Computed values

Mg3STe2 (Imm2, #44) / r²SCAN / volume: 29.5 Å³ per atom
Ba2Sc2O5 (P4/mmm, #123), at 3 GPa / HSE / volume: 15.3 Å³ per atom
Cs2SeCl2Br4 (I4/mmm) / HSE / volume: 35.8 Å³ per atom
ZrRu3N4 (Cmmm) / GGA-PBEsol / volume: 10.0 Å³ per atom
Ti6Ge2Pt (P-62m, #189) / HSE / volume: 16.2 Å³ per atom
CaScAl6 (P4/mmm, #123), (001) biaxial strain, ε = -3% / PET-OMat-S (machine-learned potential) / volume: 17.7 Å³ per atom
Sn5S2SeTe2 (I4mm, #107), at 2 GPa / vdW-DF-cx / volume: 27.6 Å³ per atom
La2VNiO6 (R-3) / r²SCAN (remark: not the ground state) / volume: 11.8 Å³ per atom
Ge4SnSe2Te3 (R-3m, #166) / PET-OMat-S (machine-learned potential) / volume: 26.3 Å³ per atom
In3GaTe2Se2 (R3m, #160), (0001) biaxial strain, ε = +2.4% / PET-OMat-S+D3(BJ) (machine-learned potential) / volume: 31.7 Å³ per atom
BaPbHgO2Cl2 (Cm, #8) / WC / volume: 22.6 Å³ per atom
Zn2SnGeP4 (C2, #5), I-4-ordered / SevenNet-l3i5+D3(BJ) (machine-learned potential) / volume: 21.0 Å³ per atom
SrCaPt6Al4 (P6/mmm) / PET-MAD-S 1.6 (machine-learned potential) / volume: 18.0 Å³ per atom
Mg2Pd2Ga3 (C2/m) / r²SCAN / volume: 16.9 Å³ per atom
UFe2Si2 (I4/mmm, #139), (001) biaxial strain, ε = +0.75% / TM (remark: doubtful) / volume: 14.2 Å³ per atom
Ba2Sr4N3H3 (C2/m, #12) / r²SCAN / volume: 20.7 Å³ per atom
La3FeSn (P4mm) / PET-OMat-S (machine-learned potential) / volume: 29.3 Å³ per atom
Ge (P4_32_12, #96), (100) biaxial strain, ε = +1.5% / DFT-LDA / volume: 20.7 Å³ per atom [expt.: unstrained Ge (P43212): volume = 20.45 Å³/atom (diffraction)]
2H-GaP / r²SCAN / volume: 20.2 Å³ per atom [expt.: GaP (F-43m): volume = 20.24 Å³/atom (diffraction)]
NbTaS2Se2 (C2/m) / rev-vdW-DF2 / volume: 20.5 Å³ per atom
YCoZn4 (F-43m), at 10 GPa / HSE / volume: 14.3 Å³ per atom
Ga4TiO8 (C2/m, #12) / PET-OMat-S (machine-learned potential) / volume: 11.6 Å³ per atom
Li9NO3 (Pm-3m, #221) / DFT-LDA / volume: 7.7 Å³ per atom
USbTe (P4/nmm) / DFT-LDA / volume: 25.9 Å³ per atom [expt.: volume = 28.15 Å³/atom (diffraction)]
Sr2IrRhZn4 (Amm2) / r²SCAN / volume: 21.3 Å³ per atom
V2Au (C2/m) / r²SCAN / volume: 14.6 Å³ per atom
Rb2Al2Se3S (P1, #1), at 1 GPa / r²SCAN / volume: 29.5 Å³ per atom
Ba5CuZn4 (P4/mmm) / GAM / volume: 36.9 Å³ per atom
Zn4S2SeTe (Ama2, #40) / HSE / volume: 22.9 Å³ per atom
titanite-type CaGe2O5 (C2/c), at 8 GPa / GGA-PBEsol / volume: 10.8 Å³ per atom [expt.: CaGe2O5 (P1) at ambient pressure: volume = 11.28 Å³/atom (diffraction)]
gamma-MnS (P6_3mc, #186), at 3 GPa / GGA-PBEsol (remark: not the ground state) / volume: 19.9 Å³ per atom [expt.: MnS (F-43m) at ambient pressure: volume = 21.95 Å³/atom (diffraction)]
CH2Br2 (C2/c, #15) / rVV10 / volume: 17.8 Å³ per atom